Computed values

| crystal | space group | case | method | remark | result | expt. |
|---|---|---|---|---|---|---|
| WTiO4 | I-4m2, #119 | (001)-plane biaxial strain: +1.5% | DFT (PBE) | - | near-Fermi-level density of states (DOS, window half-width ≈ 0.2 eV) 0.398 states/eV per atom; strain energy per atom 9.715 meV per atom; mean in-plane stress (negative in compression) 8.861 GPa | - |
| gamma-sodium ferrite | - | P41212 before optimization | HSE06 hybrid DFT | not the ground state | largest atomic spin magnetic moment 4.170 μB | NaFeO2 (β, Pna21): ordered moment = 4.2 μB (for Fe, 290 K) |
| Zr12MnCoTe4 | P-62m, #189 | (0001)-plane biaxial strain: +3% | DFT (PBE) | - | near-Fermi-level density of states (DOS, window half-width ≈ 0.4 eV) 0.764 states/eV per atom | - |
| InScN2 | I-42d, #122 | - | r2SCAN meta-GGA | - | directionally averaged hole effective mass (harmonic mean) 1.633 m₀ | - |
| SnGe3Se4 | - | two-dimensional crystal, biaxially strained in plane by +0.8% | HSE06@PBE | - | calculated energy gap 1.66 eV | - |
| TiMoS5 | Pmn21, #31 | at 3 GPa | DFT (PBEsol) | - | mass per unit volume 3.611 g/cm^3; average nearest-neighbour interatomic distance 2.202 angstrom; shortest center-to-vertex distance in the S coordination polyhedron 2.064 angstrom; first-shell S bond distance (max.) 2.393 angstrom; volumetric strain -12.58 % | - |
| CdZnSn2Sb4 | I-4, #82 | ε_[100] = -2%, uniaxial | MACE-MPA-0 (machine-learned potential) | - | volume per atom 33.9 Å^3/atom | - |
| TiNb2CN2 | P-3m1, #164 | - | DFT (PBEsol) | - | enthalpy of formation -1.28 eV per atom | - |
| WMo3S8 | Pmm2, #25 | - | PET-OMAD-S+D3(BJ) (machine-learned potential) | - | volume per atom 16.3 Å^3/atom | - |
| iron ditelluride (FeTe2) | P-3m1, #164 | - | rev-vdW-DF2 | - | near-Fermi-level density of states (DOS, window half-width ≈ 0.2 eV) 1.156 states/eV per atom; mean Fermi velocity ⟨vF⟩ 2.583 10⁵ m/s; spin polarisation near the Fermi level -62.57 %; largest atomic spin magnetic moment 1.060 μB; structural energy difference relative to the Pnnm form 135.1 meV per atom | - |
| barium disulfide (BaS2) | C2/c, #15 | [100]–[010] shear strain: +2.25% | DFT (PBE) | - | softest optical mode frequency at q = 0 (negative if unstable) 64.74 1/cm | - |
| GaScN2 | P3m1, #156 | - | DFT (PBEsol) | - | mass per unit volume 5.763 g/cm^3; average nearest-neighbour interatomic distance 2.163 angstrom; unit cell dimension a 3.096 angstrom; cell length c 14.86 angstrom; average distance from the Ga site to its 6 nearest neighbors 2.148 angstrom | - |
| strontium disulfide (SrS2) | I4/mcm, #140 | - | DFT (PBEsol) | without LO-TO splitting | ω_max(Γ) 476 1/cm | SrS2 (C2/c): highest zone-centre phonon = 474 cm⁻¹ (nanostructure, Raman) |
| YGa3N4 | Pm-3m | - | DFT-LDA | doubtful | enthalpy of formation -0.50 eV per atom | - |
| CdHgZnTe3 | P3m1, #156 | - | PET-OMat-S (machine-learned potential) | - | K0 36 GPa | - |
| iron(II) selenide (FeSe) | - | two-dimensional crystal, biaxially strained in plane by -1.5% | DFT (PBE) | doubtful | average nearest-neighbour interatomic distance 2.300 angstrom; out-of-plane distance between the outermost atoms 2.835 angstrom; shortest center-to-vertex distance in the Fe coordination polyhedron 2.300 angstrom; first-shell Fe bond distance (max.) 2.562 angstrom | - |